Computed values

Crystal	Space group	System	Theory	Remark	Result	experiment
trigonal TaMoS2Te2	P3m1, trigonal	P = 2 GPa	PBE+D3(BJ)	-	lattice constant a 3.363 Å; lattice constant c 12.49 Å; density 8.092 g/cm³; mean distance to the nearest neighbour 2.535 Å; shortest distance from Te to its first shell of neighbours 2.712 Å; longest distance from Te to its first shell of neighbours 2.769 Å	-
tetragonal YPd2Si2	I4/mmm, tetragonal	-	vdW-DF-cx	-	density of states within about 0.2 eV of the Fermi level 0.492 states/eV per atom	-
TiSnSe4	-	nanosheet, biaxial in-plane strain ε = +1.5%	PET-OMat-S (machine-learned potential)	-	energy relative to the unstrained cell 3.716 meV/atom; mean in-plane stress, positive in tension 0.945 N/m	-
rhombohedral CuAuO2	R-3m, rhombohedral	-	DFT (PBEsol)	doubtful	volume 12 Å³ per atom	-
monoclinic Sn3Si5	Pm, monoclinic	-	r2SCAN meta-GGA	-	mean electron effective mass 0.20 electron masses	-
tetragonal Co2PtNi9	P4/mmm, tetragonal	-	EAM (force field)	-	elastic constant C44 114.3 GPa	-
PbTiBr6	-	nanosheet, +3.2% uniaxial strain along the shortest lattice vector, other dimensions fixed	MACE-MPA-0 (machine-learned potential)	-	energy relative to the unstrained cell 2.115 meV/atom; uniaxial stress, positive in tension 0.356 N/m	-
monoclinic GaScO3	C2/m, monoclinic	-	DFT (PBEsol)	-	formation energy -2.8 eV per atom	-
tetragonal WNbSi4	P4/mmm, tetragonal	-	MACE-MPA-0 (machine-learned potential)	-	shear modulus (Hill average) 157.6 GPa; Young's modulus (Hill average) 389.7 GPa; elastic constant C11 388.4 GPa; elastic constant C12 168.7 GPa; elastic constant C13 141.8 GPa; elastic constant C33 551.4 GPa	-
WMo	C2/m	+0.5% uniaxial strain along [010]	PET-OMAD-S (machine-learned potential)	-	volume 16 Å³ per atom	-
orthorhombic CdZn2O3	Cmc2_1, orthorhombic	biaxial ε_∥ = +1%, (001) plane	DFT (PBE)	-	longest distance from O to its first shell of neighbours 2.254 Å; strain normal to the (001) plane -1.034 %	-
tetragonal HfMnP	P4/nmm, tetragonal	-	DFT (PBE)	-	formation energy -1.0 eV per atom	-
monoclinic indium niobate	C2/m, monoclinic	-	SCAN	-	hole mass (harmonic mean over directions) 2.706 m_e	-
betaII-lithium orthovanadate	-	-	r2SCAN meta-GGA	-	calculated band gap 4.5 eV	optical gap = 3.87 eV (single crystal, UV-visible transmission edge)
tetragonal In2PAs	P-4m2, tetragonal	biaxial ε_∥ = +2%, (100) plane	GFN1-xTB (tight binding)	without LO-TO splitting	highest zone-center phonon frequency 317 cm⁻¹	-
tetragonal La2ScRuO6	P4/mmm, tetragonal	P = 6 GPa	DFT (PBE)	-	density of states within about 0.2 eV of the Fermi level 0.307 states/eV per atom; spin polarisation near the Fermi level -28.40 %	-
monoclinic Ge3Si3N8	Pm, monoclinic	biaxial ε_∥ = +0.75%, (100) plane	DFT (PBE)	-	longest distance from Ge to its first shell of neighbours 1.876 Å; strain normal to the (100) plane -0.597 %	-
tetragonal VWN	P4/nmm, tetragonal	-	PET-OMAD-S (machine-learned potential)	-	volume 11 Å³ per atom	-
hexagonal Fe7Al2Ga2	P-6m2, hexagonal	-	MACE-MPA-0 (machine-learned potential)	-	bulk modulus 132 GPa	-
monoclinic GeSiO4	C2, monoclinic	-	optB88-vdW	-	calculated band gap 3.8 eV	-
InAuSb2	P-4m2	-	DFT (PBE)	doubtful	lattice constant c 6.205 Å	-
cubic Sr2SnTiO6	Fm-3m, cubic	P = 15 GPa	DFT (PBEsol)	-	volume 12 Å³ per atom	-
monoclinic TaWMo2	P2/m, monoclinic	biaxial ε_∥ = -1%, (001) plane	revPBE	-	volume 16 Å³ per atom	-
trigonal VSi5C6	P3m1, trigonal	-	RPBE	-	net magnetic moment 0.1 μB per atom	-